formula & symmetry & case & functional & remark & result & measured \\
\hline
LaNi2SnSi & I4mm & In substituting for Si, 1 in 5 & GGA-PBE & - & electronic DOS in a window of about ±0.4 eV centered on the Fermi energy 0.684 states/eV per atom & - \\
ordered CrAs0.5Sb0.5(11-20) surface & No. 187 & 3.8 Å thick & MACE-MPA-0 (machine-learned potential) & - & surface energy 0.72 J/m^2 & - \\
ε-SnCu3(100) surface & No. 59 & 8.5 Å thick & PBEsol+D3(BJ) & doubtful: it includes the strain energy of another functional's geometry & surface energy 1.87 J/m^2 & - \\
BiTlSeTe(11-20) surface & No. 160 & 4.4 Å thick & GGA-PBEsol & - & mean nearest-neighbor separation 2.824 Å; separation of the film's two opposite outermost atomic planes 2.347 Å; minimum interatomic distance 2.667 Å & - \\
BiSbSe2Te & R-3m & sheet, 1 layer & PBEsol+D3 & - & computed bandgap energy 0.91 eV & bulk BiSbSe2Te (alloy, R-3m): band gap 0.26 eV (5 K, onset of infrared transmittance) \\
GaAlP2 & P1 & neutral Ga vacancy (site 2 of 2), 32-atom cell & LDA & doubtful: the moment doesn't fit the electron count, so bands are partly filled on this k-mesh & cell spin magnetic moment 0.896 μ_B; largest single-site spin moment (m_max) 0.132 μ_B & - \\
CrGe2SeS2 & No. 71 & - & GGA-PBEsol & doubtful: the cell and its end members may not have kept one structure & ΔE_mix vs. Immm CrGe2Se3 and Immm CrGe2S3 6.514 meV per atom & - \\
Ta2PdS6 & C2/m & - & PBE+D3(BJ) & - & mean spacing of neighbouring layers 5.697 Å & - \\
In2CS & No. 156 & substitutional Si on the In site (4-fold site), ε_biaxial = +1%, strain plane (0001) in the ordered-cell basis, doping level 1/18 & WC & doubtful: it includes the strain energy of another functional's geometry & substitution energy E_sub 0.61 eV & - \\
Ge3C(11-20) surface & No. 160 & 3.7 Å thick & r²SCAN & - & computed bandgap energy 0.59 eV & - \\
CuSn4 & Ccce & - & rev-vdW-DF2 & - & electronic DOS in a window of about ±0.2 eV centered on the Fermi energy 0.431 states/eV per atom & - \\
GaN (gallium mononitride) & - & neutral Ga vacancy defect, periodic cell with 36 atoms & GGA-PBE & - & largest single-site spin moment (m_max) 0.450 μ_B & - \\
BC8 germanium(110) surface & - & H-terminated 7.4 Å slab & GGA-PBEsol & - & IP 4.45 eV & - \\
Cu2Ru(001) surface & No. 139 & 5.8 Å thick & GGA-PBEsol & - & E_vac − E_F 4.77 eV & - \\
orthorhombic plumbous oxide & - & substitutional Ga on the Pb site, substituted fraction x = 1/16 & r2SCAN+rVV10 & - & cell spin magnetic moment 1 μ_B & - \\
2H-SnS2 & P-3m1 & sheet, 1 layer & PET-OMAD-S (machine-learned potential) & doubtful: it includes the strain energy of another functional's geometry & ΔH_f -0.43 eV/atom & - \\
FeNi3(100) surface & No. 139 & 3.5 Å thick & GGA-PBE & - & E_vac − E_F 4.72 eV & - \\
TaSTe(001) surface & No. 216 & 5.3 Å thick & PET-OMAD-S (machine-learned potential) & - & surface energy 0.50 J/m^2 & - \\
tetragonal germanium oxide(001) surface & - & 7.2 Å thick & HSE06@PBE & - & computed bandgap energy 2.30 eV & bulk GeO2 (rutile, P42/mnm): optical gap 5.35 eV (direct-allowed transition) \\
AlY2N3 & No. 146 & neutral N vacancy defect (next to 1 Al and 3 Y), periodic cell with 24 atoms & GGA-PBE & - & cell spin magnetic moment 0.999 μ_B; largest single-site spin moment (m_max) 0.170 μ_B & - \\
ordered TiGe0.5Si1.5(100) surface & No. 5 & 4.2 Å thick & GGA-PBE & - & surface energy 1.45 J/m^2 & - \\
ordered Si0.5Ge0.25Sn0.25 & No. 156 & - & rSCAN & doubtful: it includes the strain energy of another functional's geometry & ΔH_f 0.13 eV/atom & - \\
GeSSe & No. 156 & 2D sheet, 4-layer stack & HSEsol & doubtful: the step to a band edge, which was taken from another method's bands, may not hold here & electron affinity χ 5.40 eV & - \\
NiCoMn2P2 & No. 31 & - & GGA-PBEsol & - & magnetic moment 0.85 μ_B/atom & - \\